Calculated properties

Task: estimate the GGA-PBE result for tetragonal ordered Hf0.2Zr0.8O2 (I4/mmm).
Answer: calculated energy gap 3.35 eV

Task: estimate the GGA-PBE result for zinc-blende CdSe (F-43m) (+1% uniaxial strain along [110]).
Answer: calculated energy gap 0.43 eV
As measured, unstrained CdSe (zincblende, F-43m) has a band gap of 1.7 eV (300 K).

Q: What does HSE06@PBE give for trigonal ordered HfS1.2Se0.8 (P3m1) (+2% biaxial strain in the (0001) plane)?
A: The calculated energy gap is 1.29 eV.
Experimentally, unstrained HfS1.2Se0.8 (alloy, CdI2-type layered hexagonal, P-3m1) has a band gap of 1.66 eV (300 K, optical absorption).

Q: What does RPBE give for rhombohedral VGe2Sb (R3m)?
A: The calculated energy gap is 0.00 eV.

Task: estimate the GLLB-SC result for antiperovskite Ca3SbN (-1% uniaxial strain along [110]).
Answer: calculated energy gap 1.56 eV

Q: What does optB86b-vdW give for hexagonal InC (P63/mmc)?
A: The calculated energy gap is 0.00 eV.

Task: estimate the GW (G0W0 from PBE) result for orthorhombic ordered Ga0.25Al0.75As (Amm2) (+2.4% biaxial strain in the (100) plane).
Answer: calculated energy gap 1.56 eV
When unstrained Ga0.25Al0.75As (alloy, F-43m) is measured, the band gap is 2.0 eV (300 K, indirect, Schottky barrier photoresponse).

Q: What does r²SCAN give for monoclinic ordered Sn0.5Si0.5O2 (P21/c) (-2.4% biaxial strain in the (001) plane)?
A: The calculated energy gap is 3.24 eV.